First-principles data

crystal  symmetry  case  measured  functional  remark  result
RbAg3Te2  P-3m1  -  RbAg3Te2 (C2/m): volume = 28.47 Å³/atom (diffraction)  DFT (LDA)  -  mean atomic volume 32 Å^3/atom
CoCu2In  P4/mmm  -  -  DFT-HSE06  doubtful: it includes the strain energy of another functional's geometry  ΔHf 0.3 eV/atom
BaPbF6  R-3m  -  -  DFT-r2SCAN  -  frequency of the lowest Γ-point optical mode (negative values denote imaginary frequencies) -63.77 cm^-1; mean electronic dielectric constant ε∞ 2.502; zero-frequency electronic refractive index (directional average) 1.582; refractive index difference ne − no 0.058
HfRuIrAl  F-43m  under uniaxial strain of +1% in the [111] direction  -  DFT (LDA)  -  mean atomic volume 15 Å^3/atom
Ta2Cr3Mn  R-3m  -  -  DFT-r2SCAN  -  mean atomic volume 13 Å^3/atom
RuGe  P6/mmm  using the FeGe cell parameters  unstrained RuGe (B20 cubic, P213): band gap = 0.15 eV (ceramic, electrical resistivity)  r²SCAN+rVV10  -  calculated bandgap 0.0 eV
MgCdZn2O4  R3m  -  -  HISS  -  calculated bandgap 2.8 eV
MgHfIrGa  F-43m  -  -  DFT-HSE06  -  effective mass of electrons 1.24 m₀
ZrZnSn2  P4/mmm  -  -  DFT-HSE06  -  D(E) averaged from about 0.2 eV below to about 0.2 eV above EF 0.459 states/eV per atom; average vF 7.550 10⁵ m/s; Voigt–Reuss–Hill shear modulus 18.09 GPa; E_VRH 50.71 GPa; elastic stiffness constant C11 93.33 GPa; elastic stiffness constant C12 88.16 GPa
Ca2PI  P-3m1  -  -  DFT-PBEsol  -  Debye temperature from elastic wave velocities 223.9 K
HfZr3Ge4  Cm  -  -  rev-vdW-DF2  -  D(E) averaged from about 0.4 eV below to about 0.4 eV above EF 0.376 states/eV per atom
Li3YAs2  P-3m1  -  -  DFT (LDA)  doubtful: the gap is so narrow that the bands may be crossed or inverted  calculated bandgap 0.1 eV
InGa2BAs4  Cm  -  -  HSEsol+SOC  -  mean atomic volume 21 Å^3/atom
MnTl12  Im-3  -  -  MGGAC  -  magnetic moment 0.3 Bohr magnetons per atom
ZrPbO4  I-4m2  -  -  DFT-HSE06  -  calculated lowest direct band-gap energy E_dir 3.357 eV
Bi2Sb2S3Te3  R-3m  +6.75% shear deformation between [1-100] and [0001]  -  HSE06+D3(BJ)  -  energy difference ΔE with respect to the unstrained lattice 14.45 meV atom⁻¹; shearing stress 2.531 GPa
Sc3ZnAl2  P4/mmm  +1.5% biaxial strain in the (110) plane  -  DFT-PBEsol  -  frequency of the lowest Γ-point optical mode (negative values denote imaginary frequencies) 114.4 cm^-1
CuHfP2  P4/nmm  -  -  MS2  doubtful: the average over energy may be far from the value at the Fermi level itself, and can even change the other way  D(E) averaged from about 0.2 eV below to about 0.2 eV above EF 0.293 states/eV per atom
Lu3TaN4  Cmmm  -  -  DFT-PBEsol  -  D(E) averaged from about 0.2 eV below to about 0.2 eV above EF 0.213 states/eV per atom; Voigt–Reuss–Hill shear modulus 171.9 GPa; E_VRH 412.5 GPa; Poisson's ratio (Voigt–Reuss–Hill average) 0.199; longitudinal wave velocity of the polycrystalline aggregate 5.910 km/s; transverse elastic wave velocity in the polycrystal 3.622 km/s
Co2B  I4/mcm  (001)-plane biaxial strain: +1.6%  Co2B (I4/mcm): net moment = 0.54 μB/atom (at a low temperature, by magnetometry, on a single crystal)  DFT-r2SCAN  -  magnetic moment 0.9 Bohr magnetons per atom
Cd2CoSn  P6_3/mmc  -  -  BLYP  -  D(E) averaged from about 0.2 eV below to about 0.2 eV above EF 0.348 states/eV per atom
RuCo2Ag  P3m1  -  -  DFT-PBEsol  -  D(E) averaged from about 0.2 eV below to about 0.2 eV above EF 0.912 states/eV per atom; average vF 3.234 10⁵ m/s; spin polarization near the Fermi level -5.22 %; Voigt–Reuss–Hill shear modulus 81.41 GPa; E_VRH 216.1 GPa; elastic stiffness constant C11 367.9 GPa
TeI3  Cm  using the TeBr3 cell parameters  -  PET-MAD-S 1.6+D3(BJ) (machine-learned potential)  without LO-TO splitting  ω_max(Γ) 199 cm^-1
Cd3Sc3As3SeS2  Cm  -  -  DFT-PBEsol  -  mean atomic volume 27 Å^3/atom
In3BPSb3  R3m  -  -  DFT-PBEsol  -  mean atomic volume 28 Å^3/atom
La4AlPt3Ge4  C2  -  -  DFT-HSE06  -  ΔHf -1.1 eV/atom
GaAl2PAs2  I-4m2  under uniaxial strain of -1% in the [001] direction  -  DFT-PBEsol  without LO-TO splitting  ω_max(Γ) 413 cm^-1
CaSr5As4  P-3m1  -  -  LAK  -  effective mass of electrons 0.55 m₀
Sc2InAl2N5  R-3m  (0001)-plane biaxial strain: -1.2%  -  PET-MAD-S 1.6 (machine-learned potential)  -  energy difference ΔE with respect to the unstrained lattice 5.102 meV atom⁻¹; average in-plane stress (σxx + σyy)/2 (tensile > 0) -6.733 GPa
Mo6GaGe  Pm-3  -  -  TM  -  ΔHf -0.2 eV/atom
La3CoSb  Pm-3m  -  -  DFT-HSE06  -  mean atomic volume 29 Å^3/atom
Hg5Se4Te  R3m  -  -  DFT-r2SCAN  -  mean atomic volume 31 Å^3/atom